Calculated properties

HfPo (P63/mmc)
functional: r²SCAN
lattice constant a: 3.758 Å
lattice constant c: 8.301 Å
density: 12.68 g/cm³
mean distance to the nearest neighbour: 3.002 Å
shortest distance between two atoms: 3.002 Å
lab value: a = 4.058, c = 6.717 Å (NiAs type, 298 K)

chalcopyrite CuBS2, Fe replacing B, 1 of 8 replaced
functional: r²SCAN
lattice constant a: 5.013 Å
lattice constant c: 9.270 Å
mean distance from the doped site to its 4 nearest neighbours: 2.229 Å
change in volume per atom: 3.539 %

L12 NbRu3 (Pm-3m), Rh replacing Nb, 1 of 8 replaced
functional: GGA-PBEsol
lattice constant a: 3.843 Å
mean distance from the doped site to its 12 nearest neighbours: 2.670 Å
change in volume per atom: -0.676 %

VIr4Ga3 (C2/m)
functional: r²SCAN
lattice constant a: 5.692 Å
lattice constant b: 5.692 Å
lattice constant c: 7.425 Å

orthorhombic ordered Ge0.5Si0.5O2 (Cmmm), S replacing O (next to 2 Ge and 1 Si), 1 of 32 replaced
functional: HSE
lattice constant a: 6.167 Å
lattice constant b: 6.150 Å
lattice constant c: 2.777 Å
mean distance from the doped site to its 3 nearest neighbours: 2.083 Å
change in volume per atom: 3.364 %

monoclinic AgGeSiP3 (Cm), Fe replacing Ge, 16.7% Fe-doped
functional: GGA-PBEsol
lattice constant a: 12.60 Å
lattice constant b: 3.665 Å
lattice constant c: 5.618 Å
mean distance from the doped site to its 4 nearest neighbours: 2.128 Å
change in volume per atom: -2.174 %

triclinic BaCaCuO3 (P-1), Rb replacing Ba, 1 of 6 replaced
functional: r²SCAN
lattice constant a: 3.888 Å
lattice constant b: 6.744 Å
lattice constant c: 7.211 Å
mean distance from the doped site to its 7 nearest neighbours: 2.827 Å
change in volume per atom: -0.257 %

rock-salt scandium monosulphide, Cu replacing Sc, 1 of 16 replaced
functional: r²SCAN
lattice constant a: 5.217 Å
mean distance from the doped site to its 6 nearest neighbours: 2.588 Å
change in volume per atom: 0.451 %

ZrTi3Te8 (R-3m)
functional: r2SCAN+D3(BJ)
lattice constant a: 7.627 Å
lattice constant c: 20.72 Å
density: 5.992 g/cm³
mean distance to the nearest neighbour: 2.786 Å
mean spacing of the layers: 6.906 Å

tetragonal MgSnN2 (magnesium tin nitride) (I-42d)
functional: r²SCAN
lattice constant a: 4.828 Å
lattice constant c: 9.566 Å

BaPt2P (I41/amd)
functional: r²SCAN
lattice constant a: 5.249 Å
lattice constant c: 15.19 Å

rhombohedral In4AlN3P2 (R3m)
functional: r²SCAN
lattice constant a: 3.676 Å
lattice constant c: 46.36 Å
density: 5.419 g/cm³
mean distance to the nearest neighbour: 2.192 Å
shortest distance between two atoms: 1.853 Å

Al3PAs2 (C2)
functional: r²SCAN
lattice constant a: 12.54 Å
lattice constant b: 5.607 Å
lattice constant c: 7.938 Å

trigonal BaZn2Sb2 (P-3m1)
functional: r²SCAN
lattice constant a: 4.575 Å
lattice constant c: 8.019 Å
density: 5.843 g/cm³
mean distance to the nearest neighbour: 2.878 Å
shortest distance between two atoms: 2.727 Å

orthorhombic InGa3AlN5 (Imm2)
functional: r²SCAN
lattice constant a: 3.224 Å
lattice constant b: 3.225 Å
lattice constant c: 22.95 Å

cubic Co3AuN (Pm-3m), Ga replacing Au, 1 of 8 replaced
functional: GGA-PBEsol
lattice constant a: 3.766 Å
mean distance from the doped site to its 12 nearest neighbours: 2.590 Å
change in volume per atom: -0.872 %

BaMgCu (P4/nmm)
functional: r²SCAN
lattice constant a: 4.359 Å
lattice constant c: 9.587 Å
density: 4.105 g/cm³
mean distance to the nearest neighbour: 2.951 Å
shortest distance between two atoms: 2.732 Å

orthorhombic Ga2SSe2 (Imm2)
functional: HSE
lattice constant a: 3.847 Å
lattice constant b: 11.43 Å
lattice constant c: 5.607 Å

trigonal NiCu2 (P-3m1)
functional: r²SCAN
lattice constant a: 2.493 Å
lattice constant c: 6.143 Å

monoclinic LiBi4Nb3O14 (C2/c)
functional: HSE
lattice constant a: 13.06 Å
lattice constant b: 7.686 Å
lattice constant c: 12.18 Å
lab value: a = 13.035, b = 7.647, c = 12.217 Å (diffraction, on the paper's own axes)

Sb4STe5 (Cm)
functional: HSE06+D3
lattice constant a: 20.66 Å
lattice constant b: 4.196 Å
lattice constant c: 7.263 Å
density: 6.152 g/cm³
mean distance to the nearest neighbour: 2.863 Å
β of the conventional cell: 97.29 °

rhombohedral Mg3InAlO6 (R3m)
functional: r²SCAN
lattice constant a: 3.279 Å
lattice constant c: 40.39 Å

monoclinic Ti8Al15Ge (C2)
functional: r²SCAN
lattice constant a: 5.572 Å
lattice constant b: 24.20 Å
lattice constant c: 5.572 Å

K3Na3Pt3SbTe5 (Cm), close pair
functional: HSE
lattice constant a: 12.33 Å
lattice constant b: 12.11 Å
lattice constant c: 12.39 Å
shortest distance between the two Sb atoms: 2.911 Å

Ga3AlPAs3 (Pc), Be substituting for Al, 1 in 4
functional: r²SCAN
lattice constant a: 6.845 Å
lattice constant b: 6.867 Å
lattice constant c: 6.841 Å
mean distance from the doped site to its 4 nearest neighbours: 2.302 Å
change in volume per atom: -1.905 %

Heusler TiPd2Al (Fm-3m), Mo replacing Ti, 1 of 8 replaced
functional: r²SCAN
lattice constant a: 6.211 Å
mean distance from the doped site to its 8 nearest neighbours: 2.761 Å
change in volume per atom: 0.023 %

Sr2H2BrI (P4mm), Cl substituting for Br, 1 in 4
functional: HSE
lattice constant a: 4.228 Å
lattice constant c: 8.165 Å
mean distance from the doped site to its 8 nearest neighbours: 3.118 Å
change in volume per atom: -1.437 %

orthorhombic Pd4Ni2Ge2Si (Amm2), Ir replacing Pd (site 1 of 3), 1 of 16 replaced
functional: r²SCAN
lattice constant a: 3.549 Å
lattice constant b: 10.72 Å
lattice constant c: 6.448 Å
mean distance from the doped site to its 11 nearest neighbours: 2.697 Å
change in volume per atom: 0.002 %

rhombohedral BaSi2 (barium silicide) (R-3m), Ge replacing Si (site 2 of 2), 1 of 16 replaced
functional: r²SCAN
lattice constant a: 4.034 Å
lattice constant c: 34.01 Å
mean distance from the doped site to its 3 nearest neighbours: 2.486 Å
change in volume per atom: 0.583 %

Al2B3N5 (Imm2), Ga substituting for B (site 2 of 2), 6.67% Ga
functional: HSE
lattice constant a: 2.775 Å
lattice constant b: 13.86 Å
lattice constant c: 4.005 Å
mean distance from the doped site to its 4 nearest neighbours: 1.881 Å
change in volume per atom: 2.794 %

cubic FeAl (iron monoaluminide) (Pm-3m), Ir replacing Fe, 1 of 16 replaced
functional: r²SCAN
remark: doubtful
lattice constant a: 2.919 Å
mean distance from the doped site to its 8 nearest neighbours: 2.568 Å
change in volume per atom: 7.335 %

CuAu5Sn4 (I4)
functional: r²SCAN
lattice constant a: 8.539 Å
lattice constant c: 5.694 Å
density: 12.19 g/cm³
mean distance to the nearest neighbour: 2.725 Å
shortest distance between two atoms: 2.653 Å